Calculated properties

crystal & space group & method & volume [Å³/atom] & measured \\
\hline
Ir4Al13 & C2/m & DFT (r2SCAN) & 15.6 & - \\
Hf20VAg3Sn12 & P-31m & DFT (PBEsol) & 20.4 & - \\
Li6Ni9(PO4)8 & P-1 & r²SCAN+U & 10.0 & - \\
BaZn2P2 & P-3m1 & DFT (r2SCAN) & 22.1 & BaZn2P2 (I4/mmm): volume = 21.37 Å³/atom (diffraction) \\
ThCr2Si2-type LaCo2Si2 & I4/mmm & DFT (r2SCAN) & 16.2 & volume = 16.27 Å³/atom (diffraction) \\
MnPd5Ge & P4/mmm & DFT (r2SCAN) & 15.5 & - \\
half-Heusler LaPdBi & - & r²SCAN+rVV10 & 27.2 & - \\
CdCrO4 & Cmcm & DFT (r2SCAN) & 14.3 & volume = 14.29 Å³/atom (diffraction) \\
BaCu2Ga2 & C2/m & DFT (r2SCAN) & 22.4 & - \\
ScRhZn & Pnma & DFT (r2SCAN) & 16.6 & - \\
Sc3CuAl3Ge2 & P-62m & r²SCAN+rVV10 & 17.0 & - \\
Tl3InO6 & R-3 & r²SCAN+rVV10 & 14.3 & - \\